Simulation summary

TaTiC2 (P63mc), at 5 GPa; PBEsol; mean atomic volume 12.1 Å3/atom
N3 Nb1 Ta2 (Pmc21), +1% biaxial strain parallel to (100); PET-OMat-S (machine-learned potential); mean atomic volume 11.8 Å3/atom
K1 La1 O6 Zr2 (I-42m), +2.4% biaxial strain parallel to (001); r2SCAN+rVV10; CBM effective mass 1.28 m_e
Mn2FeTe3 (R32); PBEsol (remark: doubtful: it includes the strain energy of another functional's geometry); formation energy 0.05 eV per atom
cubic perovskite BaTiO3, uniaxial strain ∥ [110]: +1.5%, transverse dimensions constant; vdW-DF-C09; CBM effective mass 0.56 m_e [expt.: unstrained BaTiO3 (phase not stated): electron mass = 10 m_e (smallest effective mass, slightly oxygen-deficient)]
C1 Cu3 Se1 (Amm2); PET-MAD-S 1.6 (machine-learned potential) (remark: without LO-TO splitting); maximum zone-center phonon frequency (no LO-TO splitting) 583 1/cm
Cd3 Sb2 (Pn-3m); PBEsol; lowest zone-centre optic mode frequency (negative when imaginary) -38.75 1/cm
As4 Ga5 Sb1 (I-4m2); GFN1-xTB (tight binding); lowest zone-centre optic mode frequency (negative when imaginary) 32.46 1/cm
MnRh3B2C2 (P-6m2), +2.4% uniaxial strain along [0001], other dimensions held; LDA; density of states within about 0.2 eV of the Fermi energy 0.301 states/eV per atom; E_strained − E_unstrained 4.795 meV per atom; uniaxial tensile stress (negative in compression) 7.664 GPa
Hf1 Se4 Zr1 (R-3m), -1.5% biaxial strain parallel to (0001); PBE; computed electronic band gap 0.00 eV
Pt1 S4 Zr1 (P2/m), under uniaxial strain of -3% in the [010] direction; GW (G₀W₀@PBE); computed smallest valence-to-conduction band gap at the same k-point 1.233 eV
calcite-type VBO3, magnetic moments reversed on every other (0001) plane; PBE; mean atomic volume 9.2 Å3/atom [expt.: VBO3 (R-3c): volume = 8.64 Å³/atom (diffraction)]
2H-SiC (P63mc), +1.5% biaxial strain in the (0001) plane, other dimensions held; EDIP (force field) (remark: without LO-TO splitting); maximum zone-center phonon frequency (no LO-TO splitting) 1087 1/cm [expt.: unstrained SiC (3-layer polytype, F-43m): highest zone-centre phonon = 795 cm⁻¹ (Raman)]
Ga1 In1 N2 (P3m1), +1.5% biaxial strain parallel to (10-10); GFN1-xTB (tight binding) (remark: without LO-TO splitting); maximum zone-center phonon frequency (no LO-TO splitting) 450 1/cm
Al1 As3 B2 (Cmc21), under an applied pressure of 16 GPa; MACE-MPA-0 (machine-learned potential); mean atomic volume 14.8 Å3/atom
Co1 Ni1 Sn2 (Pmm2), under uniaxial strain of +1.2% in the [100] direction; PBE; longest Co–neighbour distance in the first coordination sphere 3.051 Å; strain averaged over the two transverse directions -0.543 %